First-principles data

Cd3ZnSe4 (R3m) | r2SCAN | average electron effective mass 0.10 m_0
cubic FeGaMnW (#216) | AM05 | cell volume per atom 12 Å^3/atom
cubic BCo6Ti2 (#225) | r2SCAN | lattice constant a 7.296 Å | ρ_calc 7.870 g/cm³ | average nearest-neighbour interatomic distance 2.061 Å
triclinic C10H8Br2F2N2Pt (#2), pressure: 0.5 GPa | rVV10 (remark: doubtful) | orientationally averaged effective hole mass (harmonic average) 3.530 m_0
trigonal ordered Cd0.5Zn0.5Se (#156), -2.4% equibiaxial strain in (0001) | Stillinger-Weber (force field) (remark: without LO-TO splitting) | top zone-centre optical mode 326 cm-1
ScSi2 (Cmcm) | HSE06 | Debye temperature from elastic wave velocities 621.2 K
tetragonal Ge2Ni2Yb (#139), +1.5% [001] uniaxial strain | r2SCAN | lattice constant a 3.994 Å | length of lattice vector c 9.979 Å | ρ_calc 9.091 g/cm³ | average nearest-neighbour interatomic distance 2.486 Å | shortest Ni–neighbor distance in the first coordination shell 2.332 Å | d_max from Ni to its first coordination shell 2.332 Å [measured: unstrained Ge2Ni2Yb (tetragonal ThCr2Si2-type, I4/mmm): a = 4.001, c = 9.733 Å]
orthorhombic ordered CdSe0.25S0.25Te0.5 (#39) | optPBE-vdW | lowest zone-center optical phonon frequency (negative if imaginary) 28.86 cm-1